With PBEsol, we obtain for the (110) surface of TiAuAl (I4mm) (6.2 Å film) a work function Φ of 4.37 eV.
Calculations on ramsdellite titanium(IV) oxide with PBEsol yield an a-axis length of 9.388 Å, a lattice parameter b of 2.945 Å and a lattice parameter c of 4.898 Å. In experiments on it, a = 9.459, b = 2.958, c = 4.902 Å (diffraction, on the paper's own axes).
Calculations on $\mathrm{Cl_{O}}$ in trigonal BaTaRhO$_{6}$ (P312) (dopant: Cl, 5.56%) with PBEsol yield a net spin magnetisation per cell of 5 Bohr magnetons and a maximum local spin moment of 0.853 Bohr magnetons.
Calculations on the (001) surface of ZrNi4P2 (P42/mnm) (8.9 Å film) with vdW-DF3-opt2 yield a work function Φ of 4.74 eV.
With r2SCAN, we obtain for $\mathrm{Ta_{Ti}}$ in A15 Ti$_{3}$Pd (1 in every 24 substituted) an a-axis length of 5.045 Å, a mean dopant-site bond length (CN = 14) of 2.938 Å and a volumetric strain based on volume per atom of 0.260 %.
With HSE06, we obtain for the (110) surface of MoIr3Al2 (P4/mmm) (10.2 Å film) a work function Φ of 4.79 eV.
With PET-OMat-S (machine-learned potential), we obtain for Ti5Ni3Pd3Al (Imm2) a highest zone-center phonon frequency of the computed cell of 322.2 cm⁻¹ and an energy of mixing ΔE$_{mix}$ (reference states: Ti$_{5}$Ni$_{6}$Al and Ti$_{5}$Pd$_{6}$Al, both in space group Immm) of 27.32 meV per atom.
Calculations on $\mathrm{Ga_{i}}$[0] in tetragonal Ca$_{2}$ZnGa$_{4}$Al$_{3}$ (P$\bar{4}$m2) (30-atom supercell, referenced to the pure elements) with BEEF-vdW (remark: doubtful: it includes the strain energy of another functional's geometry) yield an energy of formation of 2.37 eV.
Calculations on tetragonal Cs$_{2}$HfCl$_{5}$I (I4mm) with r2SCAN yield a formation energy of -2.21 eV per atom.
With HSE06+D3, we obtain for orthorhombic Sc$_{4}$TeSe$_{3}$Cl$_{4}$ (Fmm2) an energy of mixing ΔE$_{mix}$ (reference states: ScSeCl and ScTeCl, both in space group Pmmn) of 11.69 meV per atom.
Calculations on a two-dimensional (2D) nanosheet of SiSbTe3 (No. 148) (1 layer) with rVV10 yield an IP of 5.19 eV.
Calculations on ScPt5P (P4/mmm) with HSE06 yield a N(E) within ~0.4 eV of E$_{F}$ of 0.148 states/eV per atom.
With LDA, we obtain for tetragonal AgBiF$_{4}$ (I4$_{1}$md) (remark: doubtful) a directionally averaged hole effective mass (harmonic mean) of 3.576 m0.
With r2SCAN, we obtain for a rhombohedral LaPdCuGa(11$\bar{2}$0) slab (R3m) (8.7 Å thin film) a γ$_{surf}$ of 1.16 J/m^2.
Calculations on the (100) surface of Hf3NbCN2 (I4mm) (4.5 Å film) with r²SCAN+SOC (remark: doubtful) yield a N(E) within ~0.2 eV of E$_{F}$ of 0.461 states/eV per atom.
Calculations on In9GaSn2 (P4/mmm) with r2SCAN yield a N(E) within ~0.4 eV of E$_{F}$ of 0.462 states/eV per atom.
With PET-OMAD-S (machine-learned potential), we obtain for monoclinic BaSrCaLaTe$_{4}$ (P2/m) a bulk modulus B$_{0}$ of 39 GPa.
With LDA, we obtain for A15 Mo3Si (Pm-3n) a N(E) within ~0.4 eV of E$_{F}$ of 0.482 states/eV per atom.
With MACE-MPA-0 (machine-learned potential), we obtain for KRbSb2S4 (100) (C2) (7.6 Å film) a γ$_{surf}$ of 0.19 J/m^2.
Calculations on $\mathrm{V_{Sb}}$[0] in monoclinic InAu$_{2}$Sb (Pm) (32 atoms/cell) with PBEsol yield a N(E) within ~0.4 eV of E$_{F}$ of 0.396 states/eV per atom.
Calculations on $\mathrm{Cu_{Mn}}$ in triclinic MnBiVO$_{5}$ (P1) (1 in every 4 substituted) with r²SCAN+rVV10 yield a net spin magnetisation per cell of 4 Bohr magnetons and a maximum local spin moment of 4.278 Bohr magnetons.
With LDA, we obtain for a tetragonal Ag$_{2}$CuInS$_{4}$(100) slab (I$\bar{4}$) (14.0 Å thin film) a N(E) within ~0.2 eV of E$_{F}$ of 0.529 states/eV per atom.
Calculations on ST12 germanium with r2SCAN yield an a-axis length of 5.949 Å and a lattice parameter c of 7.088 Å. In experiments on it, a = 5.93, c = 6.98 Å (γ-Ge, tetragonal, decompressed from β-Ge).
With rev-vdW-DF2, we obtain for $\mathrm{V_{Br}}$[0] in trigonal Li$_{2}$HfBr$_{6}$ (P$\bar{3}$1m) (27-atom supercell, referenced to the pure elements) an energy of formation of 3.95 eV.
With HSE06, we obtain for a tetragonal YNbSn(100) slab (P4/nmm) (10.4 Å thin film) a work function Φ of 3.81 eV.
With LDA, we obtain for the (110) surface of TiRuRhZn (F-43m) (8.5 Å film) (remark: doubtful: it includes the strain energy of another functional's geometry) a γ$_{surf}$ of 2.57 J/m^2.
Calculations on orthorhombic In$_{2}$Ga$_{6}$As$_{3}$PSb$_{4}$ (Fmm2) with HSE06 yield a formation energy of -0.30 eV per atom.
With evGW@r²SCAN, we obtain for Hg substituting for Cd in Ag2CdO4 (C2/c) (1 in 4) a computed width of the largest electronic gap close to E$_{F}$ of 2.177 eV and a computed E$_{LUMO}$ − E$_{HOMO}$ of 2.177 eV.
Calculations on $\mathrm{Gd_{Y}}$ in trigonal Y$_{3}$Pt$_{2}$Au$_{3}$ (P31m) (1 in every 9 substituted) with rMS-RPBEl yield a N(E) within ~0.4 eV of E$_{F}$ of 0.544 states/eV per atom, a spin polarization around the Fermi energy of 1.56 %, a net spin magnetisation per cell of 7.247 Bohr magnetons and a maximum local spin moment of 6.870 Bohr magnetons.
Calculations on the (001) surface of NaRuPb2O6 (P21/c) (16.1 Å film) with LDA yield a total magnetic moment per atom of 0.10 μ_B/atom.
With PET-MAD-S 1.6 (machine-learned potential), we obtain for trigonal HgBi$_{2}$ (P$\bar{3}$m1) an elastic constant C$_{44}$ of 10.55 GPa, an isotropic Poisson ratio (VRH) of 0.300, a longitudinal acoustic velocity (polycrystalline average) of 1.968 km s⁻¹, a transverse sound velocity v$_{t}$ of the polycrystalline aggregate of 1.052 km s⁻¹ and a θ$_{D}$ from the mean sound velocity of 108.6 K.
Calculations on monoclinic ScAsS$_{3}$ (P2$_{1}$/m) with rVV10 yield a V/N of 22.0 Å³ per atom.